Simulation summary

GGA-PBEsol predicts that orthorhombic CeGa intermetallic (space group Cmcm) has a unit-cell edge length a of 4.292 Å, a lattice constant b of 11.03 Å, a c lattice constant of 4.073 Å, a D_calc of 7.229 g/cm^3 and a mean nearest-neighbour (NN) spacing of 2.824 Å. Experimentally, it has a = 4.473, b = 11.339, c = 4.201 Å (on the paper's own axes). r2SCAN meta-GGA gives CoGe2 (space group C2/m) (+3% biaxial strain in the (001) plane) a unit-cell edge length a of 8.566 Å, a lattice constant b of 3.498 Å, a c lattice constant of 6.910 Å, a D_calc of 7.672 g/cm^3, a mean nearest-neighbour (NN) spacing of 2.428 Å and a shortest Co–neighbor distance in the first coordination shell of 2.388 Å. As measured, unstrained CoGe2 (face-centered orthorhombic) has a density of 7.5 g/cm³. HSE06 hybrid DFT predicts that t-LaVO₄ ((001) in-plane biaxial strain of +2.25%) has a unit-cell edge length a of 7.628 Å, a c lattice constant of 6.450 Å, a D_calc of 4.492 g/cm^3, a mean nearest-neighbour (NN) spacing of 1.842 Å, a shortest La–neighbor distance in the first coordination shell of 2.518 Å and a longest La bond length in the first coordination shell of 2.549 Å. In experiments on unstrained LaVO4 (I41/amd), a = 7.457, c = 6.548 Å (powder). r2SCAN meta-GGA predicts that Hf3InO (space group Cmcm) (-3% biaxial strain in the (001) plane) has a unit-cell edge length a of 3.166 Å, a lattice constant b of 11.15 Å, a c lattice constant of 9.631 Å, a D_calc of 13.02 g/cm^3, a mean nearest-neighbour (NN) spacing of 2.368 Å and a shortest In–neighbor distance in the first coordination shell of 2.946 Å.